Compound	Symmetry	Case	observed	Functional	Remark	Result
rock-salt InP	Fm-3m	-	InP (F-43m): formation enthalpy = -22.3 kcal/mol (298 K)	PET-MAD-S 1.6 (machine-learned potential)	-	formation energy -0.10 eV per atom
Ti3Mn3InAs	Amm2	-	-	r²SCAN	doubtful	density of states within about 0.2 eV of the Fermi level 0.623 states/eV per atom; spin polarisation near the Fermi level 3.20 %; largest spin moment on one atom 3.207 μB
rhombohedral YSc2In2N5	R-3m	-	-	GGA-PBEsol	-	formation energy -1.13 eV per atom
trigonal lead metaantimonate (PbSb2O6)	P-31m	-	-	r2SCAN+rVV10+SOC	-	mean electron effective mass 0.41 electron masses
SnO	-	sheet	-	GGA-PBEsol	-	lattice constant a 3.329 Å; lattice constant b 3.848 Å; mean distance to the nearest neighbour 2.122 Å; height between the outermost atoms 2.656 Å
rhombohedral Ta3Co8Al	R3m	P = 15 GPa	-	GGA-PBE	-	lattice constant a 4.646 Å; lattice constant c 22.75 Å; density 12.20 g/cm³; mean distance to the nearest neighbour 2.433 Å; shortest distance from Co to its first shell of neighbours 2.303 Å; longest distance from Co to its first shell of neighbours 2.341 Å
Co3CdN	Pm-3m	spins alternating (111) planes	-	GGA-PBEsol	-	density 9.387 g/cm³; mean distance to the nearest neighbour 2.041 Å
trigonal ScCuS2	P3m1	-	band gap = 1.8 eV (optical absorption)	GGA-PBEsol	-	calculated band gap 0.76 eV
Cu3Au-type MnPt3	-	-	volume = 14.83 Å³/atom (diffraction)	DFT-LDA	-	volume 14.1 Å³ per atom
TiAl2	I4/mmm	-	-	GGA-PBE	-	lowest optical phonon at the zone centre (negative if imaginary) 202.6 cm⁻¹
hexagonal TaInS2	P-6m2	+1.5% [1-100] uniaxial strain, lateral dimensions fixed	-	AM05	-	density of states within about 0.2 eV of the Fermi level 0.317 states/eV per atom; mean Fermi velocity 5.122 10⁵ m/s
tetragonal zirconium silicate (ZrSiO4)	I41/amd	ε_[001] = -0.75%, uniaxial	unstrained ZrSiO4 (zircon, I41/amd): a = 6.607 Å (X-ray diffraction), density = 4.56 g/cm³ (theoretical density)	GGA-PBEsol	-	lattice constant a 6.634 Å; lattice constant c 5.941 Å; density 4.657 g/cm³; mean distance to the nearest neighbour 1.714 Å; shortest distance from Zr to its first shell of neighbours 2.132 Å; longest distance from Zr to its first shell of neighbours 2.254 Å
Hf3S5Te	-	freestanding sheet, +3% in-plane biaxial strain	-	GGA-PBE	-	lowest optical phonon at the zone centre (negative if imaginary) 51.36 cm⁻¹
orthorhombic Mg3SbAs	Cmme	P = 1.5 GPa	-	GGA-PBEsol	-	density of states within about 0.2 eV of the Fermi level 0.097 states/eV per atom
monoclinic BiGaO3	C2/m	-	-	SevenNet-l3i5 (machine-learned potential)	-	volume 13.8 Å³ per atom
tetragonal Pb2HfSnO6	P4/mmm	P = 16 GPa	-	GGA-PBEsol	-	lattice constant a 3.997 Å; lattice constant c 7.932 Å; density 10.58 g/cm³; mean distance to the nearest neighbour 2.151 Å; shortest distance from Hf to its first shell of neighbours 1.996 Å; longest distance from Hf to its first shell of neighbours 1.998 Å
W2MoO9	Cmmm	+2.25% biaxial strain in the (001) plane	-	GGA-PBE	doubtful: the gap is so narrow that the bands may be inverted	mean electron effective mass 0.24 electron masses
β-cristobalite silica	I-42d	(001)-plane biaxial strain: +0.5%	unstrained SiO2 (amorphous, fused silica): band gap = 9.0 eV (298 K)	HSE06@PBE	-	calculated band gap 7.51 eV
rhombohedral CaNTe3	R-3	-	-	DFT-LDA	doubtful: it includes the strain energy of another functional's geometry	formation energy -0.24 eV per atom
rhombohedral TiZrCN	R3m	-	-	GGA-PBEsol	-	density of states within about 0.2 eV of the Fermi level 0.301 states/eV per atom; mean Fermi velocity 6.678 10⁵ m/s
V2NbMoO8	Cmmm	-	-	GGA-PBE	-	lattice constant a 6.631 Å; lattice constant b 6.763 Å; lattice constant c 5.819 Å; density 5.329 g/cm³; mean distance to the nearest neighbour 1.970 Å
cubic Sr2AlBiO6	Fm-3m	-	-	SevenNet-l3i5 (machine-learned potential)	-	formation energy -2.23 eV per atom
cubic Au2AgCu	Fm-3m	-	-	WC	-	calculated band gap 0.00 eV
tetragonal PbHgS2	I4/mcm	-	-	HSE	-	calculated band gap 0.63 eV
tetragonal La2ZnTi3O10	I-4m2	(001)-plane biaxial strain: -0.5%	-	GGA-PBE	-	energy relative to the unstrained cell 0.497 meV/atom; mean in-plane stress, positive in tension -1.178 GPa
LaHgAl3	I4mm	-	-	SevenNet-0 (machine-learned potential)	-	shear modulus (Hill average) 12.72 GPa; Young's modulus (Hill average) 36.08 GPa; elastic constant C11 85.55 GPa; elastic constant C12 62.35 GPa; elastic constant C13 66.04 GPa; elastic constant C33 104.1 GPa
trigonal VSnSe4	P-3m1	spin-unpolarized	-	DFT-LDA	-	density of states within about 0.4 eV of the Fermi level 0.606 states/eV per atom; energy relative to the ferromagnetic start 62.14 meV per V atom
InGaScAlO6	Cm	+2.4% biaxial strain in the (001) plane, other dimensions held	-	r²SCAN	-	mean electron effective mass 0.35 electron masses
tetragonal Li2InPTe	P4/mmm	-	-	PW91	-	density of states within about 0.2 eV of the Fermi level 0.254 states/eV per atom
hexagonal TiHfSi	P63/mmc	-	-	PET-MAD-S 1.6 (machine-learned potential)	-	shear modulus (Hill average) 71.10 GPa; Young's modulus (Hill average) 179.8 GPa; elastic constant C11 229.8 GPa; elastic constant C12 104.9 GPa; elastic constant C13 67.50 GPa; elastic constant C33 213.1 GPa
Fe2OSe	P4/mmm	-	-	HSE	not the ground state	largest spin moment on one atom 3.610 μB
orthorhombic CaZn2PSb	Pmmm	-	-	PBE+D3(BJ)	doubtful	density of states within about 0.2 eV of the Fermi level 0.196 states/eV per atom